C15 ZrCo2 (Fd-3m) by HSE06 hybrid DFT (remark: in its own antiferromagnetic order) → net moment 0.00 μB per atom
B2 RuHf (#221) by revPBE+D3 → net moment 0.00 μB per atom
B20 CoSi (#198) by r²SCAN+rVV10 → net moment 0.00 μB per atom
Ru2Gd (#194) by PBE+D3 → net moment 2.27 μB per atom [experiment: saturation moment per atom 2.12 μB (C14)]
gamma′-AlNi3 (#221) by HSE06+D3 → net moment 0.31 μB per atom [experiment: saturation moment per atom 0.0575 μB (L12)]
Cr5B3 (I4/mcm) by revPBE → net moment 0.00 μB per atom
Nb3Br8 (R-3m) by AM05 (remark: it relaxed far from the starting structure) → net moment 0.00 μB per atom
full-Heusler AlVMn2 by r²SCAN0 → net moment 1.23 μB per atom [experiment: saturation moment per atom 0.485 μB (full Heusler, 5 K, magnetisation)]
L21 InMnCu2 by rev-vdW-DF2 → net moment 0.92 μB per atom [experiment: saturation moment per atom 1 μB]
Rh2Si (#62) by GGA-PBEsol → net moment 0.00 μB per atom
BaTm2CuO5 (Pnma) by DFT-LDA (remark: in its own antiferromagnetic order; 4f moments left out) → net moment 0.00 μB per atom
GdSi (#62) by vdW-DF2 (remark: in its own antiferromagnetic order) → net moment 0.00 μB per atom [experiment: saturation moment per atom 3.65 μB (single crystal, in a saturating field, 4.2 K, pulsed-field magnetization up to 40 T)]
MnP-type IrSi by vdW-DF3-opt2 → net moment 0.00 μB per atom
frohbergite (FeTe2) by rev-vdW-DF2 → net moment 0.00 μB per atom
C15 Laves phase V2Ta by r²SCAN0 → net moment 0.52 μB per atom
Fe3Y (#166) by BEEF-vdW → net moment 1.52 μB per atom [experiment: net moment 1.22 μB/atom (at a low temperature)]
pyrophanite (TiMnO3) (#148) by vdW-DF2 (remark: in its own antiferromagnetic order) → net moment 0.00 μB per atom
L21 GaVMn2 by BEEF-vdW → net moment 0.50 μB per atom [experiment: saturation moment per atom 0.415 μB (L2_1)]
L21 FeCo2Si by PBE0 → net moment 1.50 μB per atom [experiment: saturation moment per atom 1.492 μB (L2_1 Heusler, 5 K, SQUID magnetometry)]
B2 CoZr by vdW-DF3-opt2 (remark: in its own antiferromagnetic order) → net moment 0.00 μB per atom
FeLa4Sb2S10 (#57) by r²SCANh (remark: in its own antiferromagnetic order) → net moment 0.00 μB per atom
AlGdO3 perovskite by PBE+D3 (remark: in its own antiferromagnetic order) → net moment 0.00 μB per atom
garnet-type Al2Co3Si3O12 by GGA-PBE (remark: in its own antiferromagnetic order) → net moment 0.00 μB per atom
Ta2Mn3O8 (#88) by revPBE (remark: in its own antiferromagnetic order) → net moment 0.00 μB per atom